Simulation summary

| Formula | Space group | System | Method | Remark | Result | experimental value |
|---|---|---|---|---|---|---|
| Rb5AgAs2 | R-3m | (11-20) surface, 8.9 Å film | HSE06 hybrid DFT | - | electron affinity 2.38 eV | - |
| PdAuBi4 | No. 14 | (010) slab, 10.2 Å film | r²SCAN+SOC | - | workfunction 4.09 eV | - |
| Ba3YNb2O9 | No. 164 | neutral Nb vacancy (V_Nb), 30-atom cell | HSE06 hybrid DFT | - | electronic DOS in a window of about ±0.4 eV centered on the Fermi energy 0.401 states/eV per atom | - |
| NbIrCo4 | No. 216 | - | DFT-LDA | - | electronic DOS in a window of about ±0.4 eV centered on the Fermi energy 1.486 states/eV per atom; spin polarization near the Fermi level -42.84 %; largest atomic spin magnetic moment 1.174 Bohr magnetons | - |
| Sc4Pt2CuZn | - | film, in (11-20) orientation,, about 9 Å thick ({110} on the underlying cubic axes) | HSE06 hybrid DFT | - | workfunction 3.70 eV | - |
| MgSn5 | No. 189 | (10-10) slab, 14.8 Å film | r2SCAN meta-GGA | doubtful | workfunction 4.17 eV | - |
| GaAl5P3Sb3 | No. 25 | - | rev-vdW-DF2 | - | calculated energy gap between occupied and unoccupied states 0.198 eV | - |
| CoAsO4 | Pnc2 | Ni substituting for Co, 1 in 4 | r2SCAN meta-GGA | - | total spin moment m_s of the cell 1 Bohr magnetons; largest atomic spin magnetic moment 1.088 Bohr magnetons | - |
| Y2CuAl3 | No. 8 | (010) slab, 11.1 Å film | HSE06 hybrid DFT | doubtful: it includes the strain energy of another functional's geometry | surface formation energy 1.39 J/m² | - |
| Sc5Ru4In | P4/mmm | - | r2SCAN meta-GGA | - | electronic DOS in a window of about ±0.2 eV centered on the Fermi energy 0.545 states/eV per atom | - |
| Ti4Ta4W3 | C2/m | - | EAM (force field) | without LO-TO splitting | highest phonon wavenumber at q = 0 (without LO–TO splitting) 275 cm-1 | - |
| K2Te5 | C2/m | neutral Cu interstitial, 28-atom cell, K-rich | DFT-LDA | doubtful: it includes the strain energy of another functional's geometry | formation energy E_f 0.17 eV | - |
| Y3Pd2Ga | No. 123 | - | HISS | - | atomic volume 22.1 Å³/atom | - |
| V4N2PAs | No. 187 | (11-20) slab, 4.5 Å film | PBEsol+DMFT | - | calculated band gap 0.00 eV | - |
| tungsten(IV) oxide (WO2) | No. 225 | (110) slab, 6.9 Å film | HSE06 hybrid DFT | doubtful: it includes the strain energy of another functional's geometry | surface formation energy 0.58 J/m² | - |
| zircon-type LuVO4 | I41/amd | - | HSE06 hybrid DFT | - | lattice parameter a 7.052 angstrom; lattice parameter c 6.223 angstrom; mass density 6.222 g/cc; mean nearest-neighbor separation 1.793 angstrom; mean V–neighbor distance (4 nearest neighbors) 1.698 angstrom | a = 7.025, c = 6.235 Å (powder), density = 6.23 g/cm³ (zircon type) |